Crystal  Symmetry  System  Functional  Volume [Å³ per atom]  lab value
rock salt calcium telluride  -  biaxially strained by -3% in the (111) plane  vdW-DF  32.8  unstrained CaTe (Fm-3m): volume 31.93 Å³/atom (diffraction)
GaAlN₂  P4/mmm, #123  biaxially strained by -1.2% in the (001) plane  PBE+D3  8.8  -
LaGa₂  P6/mmm, #191  -  PW91  24.1  volume 23.71 Å³/atom (diffraction)
RuMo  P-3m1  -  DFT (LDA)  14.1  -
B1 scandium mononitride  -  -  DFT (LDA)  10.8  volume 11.46 Å³/atom (diffraction)
LiTlO₂  I4₁/amd, #141  -  rev-vdW-DF2  12.4  -
AlBN₂  R3m, #160  biaxially strained by +1.6% in the (0001) plane  SevenNet-0 (machine-learned potential)  8.4  -
β-LiPb  Pm-3m  -  MS2  21.5  volume 21.84 Å³/atom (diffraction)
KZnP  P6₃/mmc, #194  -  PET-OMAD-S (machine-learned potential)  23.7  volume 24.48 Å³/atom (diffraction)
CrB-type calcium monosilicide  -  -  DFT-r2SCAN  23.7  volume 24.22 Å³/atom (diffraction)
α-tin  -  -  PET-OMAD-S (machine-learned potential)  34.8  volume 34.19 Å³/atom (diffraction)
RbK3I4  Pm-3m  -  PET-OMAD-S (machine-learned potential)  44.4  -